* YLa [No. 164]: PBEsol lowest zone-centre optic mode frequency (negative when imaginary) 33.85 cm-1
* Ni4In5Sn3 [No. 215]: LDA atomic volume 18.6 Å³ per atom
* In2GaAl2N5 [No. 119]: PBEsol (remark: without LO-TO splitting) highest optical phonon frequency at Γ 713 cm-1
* Na2NiO2 [No. 164]: r2SCAN magnetic moment per atom 0.31 μB/atom
* W2AlC [P63/mmc]: WC calculated electronic band gap 0.00 eV
* Rb2TaCl3F [No. 71]: HSE06 (remark: without LO-TO splitting) highest optical phonon frequency at Γ 374 cm-1
* SnAlF5 [Immm]: HSE06 atomic volume 15.0 Å³ per atom
* Cu5ZnSe [No. 123], fixed Ni5ZnSe cell: HSE06 density of states within about 0.2 eV of the Fermi energy 0.197 states/eV per atom
* In4S4TeSe [No. 12]: r2SCAN (remark: without LO-TO splitting) highest optical phonon frequency at Γ 314 cm-1
* Cs2LiInCl6 [No. 164], under uniaxial strain of -0.75% in the [1-100] direction: r2SCAN (remark: without LO-TO splitting) highest optical phonon frequency at Γ 342 cm-1 [lab value: unstrained Cs2LiInCl6 (R-3m): highest zone-centre phonon 321 cm⁻¹ (powder, Raman)]
* MgAg2SiSe4 [I-42m]: PET-OMat-S (machine-learned potential) formation energy from the elements -0.51 eV/atom
* TaIrSi [F-43m]: PET-OMat-S (machine-learned potential) atomic volume 17.6 Å³ per atom [lab value: TaIrSi (Pnma): volume 14.64 Å³/atom (diffraction)]
* TaMoW2 [No. 225], fixed TaNbW2 cell: PBEsol+SOC density of states within about 0.2 eV of the Fermi energy 0.400 states/eV per atom, mean magnitude of the group velocity on the Fermi surface 7.242 10⁵ m/s
* Al2SbAs [P-4m2]: r2SCAN highest zone-center phonon frequency of the computed cell 376.0 cm-1, E_mix (ref. AlAs and AlSb, both F-43m) 38.50 meV per atom
* SrCaSn2N4 [No. 99]: r2SCAN+D3(BJ)-ATM (remark: doubtful) direction-averaged hole mass m_h (harmonic mean) 0.770 m_e
* CeSnO4 [No. 123], 1:1 superlattice: HSE06 mass density 7.430 g cm⁻³, average nearest-neighbor distance 2.244 Å, lattice parameter along the a axis 3.704 Å, cell parameter along the c axis 5.260 Å, average distance from Ce to its 8 nearest neighbors 2.314 Å, average distance from Sn to its 8 nearest neighbors 2.230 Å